Within LDA+SOC, NaFeSe2 (space group I-4m2) (remark: not the ground state) is found to have a net magnetic moment of 0.1 μB per atom.
Within PBEsol+SOC, CuFe2Pd4Pt (space group No. 65) (pressure: 16 GPa) is found to have a net magnetic moment of 0.9 μB per atom.
monoclinic gadolinium oxide (space group No. 12) was studied in HSE06, where its net magnetic moment equals 2.8 μB per atom.
NiPt2Co (space group P4/mmm) was studied in HSE06, where its net magnetic moment equals 1.1 μB per atom.
L12 Co3Ti (under biaxial strain of +1.5% in the (001) plane) was studied in LDA (VWN), where its net magnetic moment equals 0.0 μB per atom.
Ba6Co2NiGe3 (space group Cm) was studied in HSEsol, where its net magnetic moment equals 0.3 μB per atom.
Within r2SCAN, CoNi4Pd (space group No. 65) (under biaxial strain of +2.25% in the (001) plane) is found to have a net magnetic moment of 0.9 μB per atom.
CoNi2Pt6Zn3 (space group No. 12) (at the lattice parameters of Mg3Pt6CoNi2) was studied in HSE03, where its net magnetic moment equals 0.5 μB per atom.
Within r2SCAN-L, FePt3 (space group No. 123) is found to have a net magnetic moment of 0.0 μB per atom. Experimentally, Fe0.25Pt0.75 (alloy, Fm-3m) has a saturation moment per atom of 0.94 μB (4.2 K, magnetization).
Within r2SCAN, Sr2NiI6 (space group C2/m) is found to have a net magnetic moment of 0.2 μB per atom.
Ni5Pd3Ag2 (space group C2) was studied in PBEsol+SOC, where its net magnetic moment equals 0.4 μB per atom.
copper metavanadate (CuV2O6) (space group No. 2) (under uniaxial strain of +1% in the [001] direction, other dimensions fixed) was studied in HSE06, where its net magnetic moment equals 0.1 μB per atom.
Within LDA, A15 AlV3 (uniaxial strain ε = +0.75% along [110]) is found to have a net magnetic moment of 0.0 μB per atom.
Within LAK, CoGaNi2 (space group No. 123) is found to have a net magnetic moment of 0.6 μB per atom.
Sr2CoZnO2Se2 (space group P3m1) (-1.5% uniaxial strain along [11-20]) was studied in v2-sregTM (remark: not the ground state), where its net magnetic moment equals 0.4 μB per atom.
FeGa2Mn (space group No. 225) was studied in WC, where its net magnetic moment equals 0.8 μB per atom.